[PBE bands corrected to HSE06 with PBE electron-phonon scattering, in energy-diffusion and device equations] 10 µm thick 4H-BN layer with a doping concentration of 5 × 10¹⁶ cm⁻³: breakdown voltage = 1760 V, peak field at breakdown = 6.84 MV/cm
[r2SCAN] tetragonal Ca1 Mg1 Si1 (space group I4/mmm), (001)-oriented surface: surface energy = 0.56 J/m²
[PBEsol] Si(111) with mixed Cl/H/SiH3 termination (1/3 ML each) under +0.7% strain: grafting energy = -0.264 eV per site
[r2SCAN] monoclinic B2 Ba1 Cu1 O5 (space group C2) (remark: the magnetic order is undecided): largest atomic moment = 0.67 μB, magnetisation = 0.10 T, lead of parallel spins over the best other order = 0.0 meV per magnetic atom
[our DFT code (PBEsol)] Si: silicon with 1 C, 2 O and 1 H added, and 1 Si removed, structure d6726a: energy from the start = -1.37 eV
[PBE] TiN gate on 1.8-nm-thick HfO2 and 0.4-nm-thick SiO2 with a capping plane containing 1 Al and an oxygen plane containing 3 N: work of separation = 7.03 J/m²
[our DFT code (r2SCAN)] CdTe:As (20% ZnTe, [As] = 10^17.4 cm⁻³, growth temperature 520 °C, anion share 0.2) (remark: in holes, at the solubility limit): log10 of the doping limit per cm³ = 19.30
[HSE06 (with PBE's spin-orbit coupling added)] triclinic F8 Pb1 Th1 (space group P-1), gap: HSE06, wavelength: 589, thickness: 500: computed excess of the least direct gap over the band gap with spin-orbit coupling = 0.08 eV
[HSE06] β-HfNCl: computed least direct gap = 3.63 eV; vs experiment: smallest direct gap 4.0 eV (powder, optical spectroscopy)
[VASP (PBEsol with hybrid band edges)] crystal of WS2 grown at anion share 0.6 and a temperature of 1100 °C, with niobium doping of 10^20.54 per cm³: log10 of the holes per cm³ = 20.54, acceptor level = 0.186 eV, log10 of the solubility per cm³ = 20.41, supersaturation = 0.114 eV
[r2SCAN+rVV10] LuInS2 (space group R-3m), (0001) surface: ionization energy = 4.77 eV
[PBE] Ni2ZrAl (space group Fm-3m): formation energy = -0.61 eV per atom
[r2SCAN] hexagonal Al1 Ru1 U1 (space group P-62m): magnetic moment = 0.71 μB per atom
[r2SCAN] orthorhombic Cu2 Zn1 (space group Immm): formation energy = -0.08 eV per atom
[r2SCAN] orthorhombic Ni1 Sc1 Si1 (space group Pnma): magnetic moment = 0.00 μB per atom
[r2SCAN] tetragonal F4 Lu2 S1 (space group P4/mbm): computed least direct gap = 4.39 eV
[the study of adsorption in HSE06 (starting from r2SCAN's structures)] tetragonal Br1 Nb1 S1 (space group I-4m2), (001)-oriented surface: adsorption energy of CO by HSE06 = -0.83 eV
[PBE] HO–Si(O)–S–Si(O)(O)–NH2 dimer on a +2% strained surface: strain and crowding energy = 1.08 eV per dimer, ionisation energy = 4.79 eV
[r2SCAN] monoclinic Cl8 N3 Na9 (space group C2/m): magnetic moment = 0.00 μB per atom
[r2SCAN] tetragonal Ru2 Sb1 Zr1 (space group I4/mmm): volume = 16.8 Å³ per atom
[r2SCAN] orthorhombic Ga2 La1 Ni1 (space group Cmcm): energy above competing phases = 27 meV/atom, states at Fermi level = 0.49 per eV per atom
[r2SCAN] orthorhombic Cu4 La1 Y1 (space group Immm): volume = 19.4 Å³ per atom
[r2SCAN+rVV10] CaIn2Te4 (space group Cccm): density = 5.46 g/cm³, cohesive energy = 3.32 eV/atom
[r2SCAN+rVV10] 1T-Gd2CCl2: volume = 22.4 Å³ per atom; vs experiment: volume 23.20 Å³/atom (diffraction)